DFT results

PBEsol run on wurtzite AlSb, -2.4% biaxial strain in the (11-20) plane finished: volume = 28.2 Å³/atom; vs measured: unstrained AlSb (F-43m): volume 28.86 Å³/atom (diffraction)
SCAN run on IrO2 (space group #136), +1.5% biaxial strain in the (001) plane finished: volume = 10.8 Å³/atom; vs measured: unstrained IrO2 (P42/mnm): volume 10.68 Å³/atom (diffraction)